DFT results

When LaAcSeS₂ (space group #62) is calculated with r2SCAN+D4, the volume is 27 Å³/atom.

We ran DFT (r2SCAN) on LiLuGa₄ (space group #187) and found that its volume is 18 Å³/atom.

When S4O7Cl6 (space group C2) is calculated with r2SCAN+D4, the volume is 20 Å³/atom.

We ran DFT (PBE) on IrVO4 (space group P-421m) and found that its volume is 10 Å³/atom.

When Tl2Cu2SnS4 (space group Ibam) is calculated with DFT (r2SCAN), the volume is 23 Å³/atom. Experimentally, it has a volume of 22.58 Å³/atom (175 K, diffraction).

We ran optB86b-vdW on RaPbSe₂ (space group #225) and found that its volume is 30 Å³/atom.

When CoSnO3 (space group R3c) is calculated with DFT (r2SCAN), the volume is 11 Å³/atom.

When RhO(OH) (space group #160) is calculated with r2SCAN+rVV10, the volume is 9 Å³/atom.